First-principles data

orthorhombic Cr2B, uniaxial strain ε = +3% along [100] by GGA-PBEsol -> atomic volume 9 Å^3/atom [experiment: unstrained Cr2B (I4/mcm): volume = 9.67 Å³/atom (diffraction)]
CoPdB2 (P21/c, #14), uniaxial strain ε = +1% along [010] by PBEsol+DMFT -> max. long-lived d moment (PM state) 0.191 μ_B, largest equal-time local magnetic moment of any d shell 1.437 μ_B, QP mass enhancement 1.287